Computed values

evGW0@r2SCAN gives LaYAl2O6 [P4/mmm, no. 123] (2/2 superlattice) a reflectivity at 589 nm of 10.94 %, an index of refraction at 589 nm of 1.988 and an extinction coefficient at 589 nm of 0.000. HSE06 hybrid DFT predicts that Hf3Zr3FeSe2 [P-62m, no. 189] (1/1 superlattice) has a ΔH_f of -0.58 eV per atom. DD-r2SCANH predicts that aluminum niobate [Fd-3m, no. 227] has a computed band-gap energy of 7.32 eV. mBEEF predicts that marcasite-type ruthenium dinitride has a volume per atom of 8.9 A^3/atom. rMS-RPBEl gives TiNiIn [P63/mmc, no. 194] a computed band-gap energy of 0.00 eV. WC predicts that Fe2CoNi4W [P4/mmm, no. 123] (1/1 superlattice) (remark: doubtful: it includes the strain energy of another functional's geometry) has a ΔH_f of -0.03 eV per atom. PET-OMat-S (machine-learned potential) gives AuCuAgS2 [P4/mmm, no. 123] (1/1 superlattice) a ΔH_f of 0.00 eV per atom. MVS predicts that AlAg [P-6m2, no. 187] (1/1 superlattice) has a computed band-gap energy of 0.00 eV. HSE03 predicts that a 2D sheet of NbS2H has a computed band-gap energy of 3.06 eV. PET-OMAD-S+D3(BJ) (machine-learned potential) gives Sc2InAlN4 [Pm] a volume per atom of 13.1 A^3/atom. DFT-LDA predicts that silver [Im-3m, no. 229] has a volume per atom of 16.3 A^3/atom. Measurements on Ag (Fm-3m) find a volume of 16.87 Å³/atom (diffraction). PET-MAD-S 1.6 (machine-learned potential) gives ordered ZrCuSn0.5Si0.5P [P-4m2, no. 115] a volume per atom of 16.4 A^3/atom. PET-OMat-S (machine-learned potential) predicts that LaCoNi [Imma, no. 74] has a VRH shear modulus G of 30.75 GPa, a VRH-averaged elastic modulus E of 82.63 GPa, a Voigt-Reuss-Hill Poisson ratio ν_VRH of 0.343, an aggregate compressional wave velocity V_P of 4.160 km s⁻¹, a transverse sound velocity v_t of the polycrystalline aggregate of 2.032 km s⁻¹ and a Debye temperature derived from elastic moduli of 254.4 K. PET-MAD-S 1.6 (machine-learned potential) gives PbSnTeSe [Pm, no. 6] (1/1 superlattice) a volume per atom of 32.9 A^3/atom. GGA-PBEsol predicts that Y2RuZnC [P4/mmm, no. 123] has a volume per atom of 18.5 A^3/atom. TM gives V3Mo3RhGa [R3, no. 146] (1/1 superlattice) a volume per atom of 14.3 A^3/atom. r2SCAN+D3(BJ) gives Al2SeSCl2 [Pm, no. 6] a median photon energy of the optical transitions of 8.096 eV. GGA-PBEsol predicts that Ni2Cu [P-3m1, no. 164] has a volume per atom of 10.7 A^3/atom. MS2 predicts that WPtCu [P4/nmm, no. 129] (remark: doubtful: it includes the strain energy of another functional's geometry) has a ΔH_f of -0.15 eV per atom. GGA-PBEsol gives PbMgSeTe [P63mc, no. 186] a ΔH_f of -0.64 eV per atom. HSE06 hybrid DFT predicts that SrCaAg2AsP [P3m1] (1 + 1 superlattice) has a volume per atom of 23.0 A^3/atom. PET-OMAD-S (machine-learned potential) gives Ga2TeSSe [Cc] a volume per atom of 28.2 A^3/atom. r2SCAN meta-GGA gives HfAuGa [F-43m, no. 216] a volume per atom of 20.0 A^3/atom. HSE06 hybrid DFT predicts that AgAlGaS3Br [Pm, no. 6] (2/2 superlattice) has a mass density of 3.734 g/cm3, a mean NN distance of 2.300 Å, a cell parameter a of 7.293 Å, a lattice constant b of 3.702 Å, a length of lattice vector c of 12.68 Å and a ∠(a, c) of the conventional cell of 98.44 deg.